formula; space group; case; theory; remark; result; measured
Sb2STe2; -; sheet, +1.5% biaxial strain in its plane; LAK; doubtful: the k-points may have missed a band edge, or a crossing of bands; electron affinity (EA) 5.21 eV; -
GaAlO3; Cm; -; GGA-PBEsol; -; "shortest O–X distance (X in the first shell) 1.777 Å; maximum first-shell O–neighbour separation r_max 2.048 Å"; -
W3MoSi8; P2/m; (010) in-plane biaxial strain of -2.4%; GGA-PBEsol; -; "unit cell dimension a 4.407 Å; unit-cell parameter b 4.564 Å; length of lattice vector c 7.645 Å; volumetric mass density 9.417 g/cm^3; average nearest-neighbour interatomic distance 2.535 Å; shortest W–X distance (X in the first shell) 2.541 Å"; -
W; -; -; GGA-PBE; doubtful; electronic density of states near the Fermi level (within about 0.2 eV) 0.462 states/eV per atom; -
wurtzite AlSb; P63mc; -; GGA-PBE; -; "unit cell dimension a 4.394 Å; length of lattice vector c 7.233 Å; volumetric mass density 4.084 g/cm^3; average nearest-neighbour interatomic distance 2.695 Å; shortest Al–X distance (X in the first shell) 2.695 Å; maximum first-shell Al–neighbour separation r_max 2.706 Å"; AlSb (F-43m): density = 4.26 g/cm³ (300 K)
AuZnP3; C2/m; +1.5% uniaxial deformation along [100]; GGA-PBE; -; electronic density of states near the Fermi level (within about 0.2 eV) 0.221 states/eV per atom; -
CaCdF4; P4/mmm; +0.8% biaxial strain in the (100) plane; PET-OMAD-S+D3(BJ) (machine-learned potential); -; volume per atom 13.0 Å³ per atom; -
CrVO4-type PVO4; -; -3.6% uniaxial deformation along [100]; PW91; not the ground state; theoretical band gap 0.00 eV; -
MoMnP2; P-3m1; -; MACE-MPA-0 (machine-learned potential); -; enthalpy of formation -0.58 eV per atom; -
K2TeO3; P-3; (0001) biaxial strain, ε∥ = -4.5%, ε⊥ = 0; GGA-PBEsol; without LO-TO splitting; top zone-centre optical mode 765 cm^-1; -
TiSTe; -; atomically thin sheet, uniaxial strain of +2% parallel to the shortest primitive vector; BLYP; doubtful: so small a gap may close between the k-points; theoretical band gap 0.05 eV; -
Sn2GeSi; P-4m2; (001) in-plane biaxial strain of +1%; MACE-MPA-0 (machine-learned potential); without LO-TO splitting; top zone-centre optical mode 292 cm^-1; -
AlB2N3; Fmm2; -; vdW-DF-cx; -; volume per atom 9.8 Å³ per atom; -
3C-SiC; F-43m; -; GGA-PBEsol; -; volume per atom 10.3 Å³ per atom; volume = 10.35 Å³/atom (diffraction)
Na6GeS; P-6m2; pressurized to 1 GPa; GGA-PBEsol; -; volume per atom 24.1 Å³ per atom; -
Cd2PtZn; P4/mmm; (001) in-plane biaxial strain of -3.6%; GGA-PBE; doubtful; mean magnitude of the group velocity on the Fermi surface 9.553 10⁵ m/s; -